Task: estimate the rev-vdW-DF2 result for HfSSe (P3m1).
Answer: bulk modulus B 36 GPa

Task: estimate the MACE-MPA-0 (machine-learned potential) result for CuAg5Ge2 (Pmm2).
Answer: bulk modulus B 78 GPa

Task: estimate the MACE-MPA-0 (machine-learned potential) result for VFeO4 (Cmmm).
Answer: bulk modulus B 165 GPa
Measurements on VFeO4 (P2/c) find a bulk modulus of 174 GPa (high-pressure powder XRD).

Q: What does MACE-MPA-0 (machine-learned potential) give for PtCo2RuSi8 (P2/m)?
A: The bulk modulus B is 165 GPa.

Task: estimate the PET-OMAD-S (machine-learned potential) result for Al3Tl3Zr2 (P-4m2).
Answer: bulk modulus B 83 GPa

Q: What does DFT-LDA give for Sc2Se3 (R-3m)?
A: The bulk modulus B is 39 GPa.

Task: estimate the PET-OMat-S (machine-learned potential) result for Al3GaIn2P6 (P3m1).
Answer: bulk modulus B 72 GPa

Task: estimate the GGA-PBEsol result for β-NiMn.
Answer: bulk modulus B 179 GPa

Q: What does GGA-PBE give for ordered Sc0.5Al0.5N (P4/mmm)?
A: The bulk modulus B is 213 GPa.

Task: estimate the GGA-PBE result for ordered Cd0.5Hg0.5Se (R3m).
Answer: bulk modulus B 44 GPa

Q: What does GGA-PBEsol give for cubic TiBaO3?
A: The bulk modulus B is 178 GPa.
As measured, it has a bulk modulus of 200 GPa (cubic perovskite).

Task: estimate the DFT-LDA result for Au (Fm-3m).
Answer: bulk modulus B 210 GPa
Experimentally, it has a bulk modulus of 167 GPa (fcc, commercial purity).

Q: What does SevenNet-l3i5 (machine-learned potential) give for CuCs2PBr6 (P4/mmm)?
A: The bulk modulus B is 23 GPa.

Q: What does SevenNet-0 (machine-learned potential) give for BiPtY (P42/mmc)?
A: The bulk modulus B is 92 GPa.

Task: estimate the GGA-PBEsol result for HfSiC2 (P63mc).
Answer: bulk modulus B 174 GPa

Q: What does r²SCAN give for ordered InP0.5As0.5 (P3m1)?
A: The bulk modulus B is 63 GPa.

Q: What does GFN1-xTB (tight binding) give for TaSi3C4 (P3m1)?
A: The bulk modulus B is 180 GPa.

Q: What does MACE-MPA-0 (machine-learned potential) give for W4GeC3 (P-43m)?
A: The bulk modulus B is 107 GPa.

Task: estimate the PET-MAD-S 1.6 (machine-learned potential) result for VTiSiGe (Pm).
Answer: bulk modulus B 132 GPa

Task: estimate the GGA-PBE result for ordered Hg0.5Zn0.5Se (P63mc).
Answer: bulk modulus B 48 GPa

Task: estimate the MACE-MPA-0 (machine-learned potential) result for ScInO3 (R3c).
Answer: bulk modulus B 162 GPa

Task: estimate the MACE-MPA-0 (machine-learned potential) result for Ni2FeTe4 (Fd-3m).
Answer: bulk modulus B 55 GPa

Task: estimate the GGA-PBEsol result for Al3AgNa2O6 (C2/c).
Answer: bulk modulus B 147 GPa

Q: What does SevenNet-l3i5 (machine-learned potential) give for VC (Fm-3m) (at the lattice parameters of TaC)?
A: The bulk modulus B is 85 GPa.

Q: What does PET-MAD-S 1.6 (machine-learned potential) give for W3GeSi5 (Imm2)?
A: The bulk modulus B is 197 GPa.

Q: What does PBE+D3(BJ) give for wurtzite ZnTe?
A: The bulk modulus B is 50 GPa.
As measured, ZnTe (zincblende, F-43m) has a bulk modulus of 51 GPa.

Q: What does EAM (force field) give for TaW3 (P2/m)?
A: The bulk modulus B is 278 GPa.

Q: What does PET-OMAD-S (machine-learned potential) give for Ta2HfCN2 (P3m1)?
A: The bulk modulus B is 276 GPa.

Q: What does GGA-PBEsol give for In3P2As (Imm2)?
A: The bulk modulus B is 63 GPa.

Task: estimate the MACE-MPA-0 (machine-learned potential) result for TaZrPb2O6 (P4/mmm).
Answer: bulk modulus B 153 GPa

Q: What does MACE-MPA-0 (machine-learned potential) give for Ni2ZnGe (Fm-3m)?
A: The bulk modulus B is 145 GPa.

Q: What does GFN1-xTB (tight binding) give for Ga3P2As (Imm2)?
A: The bulk modulus B is 65 GPa.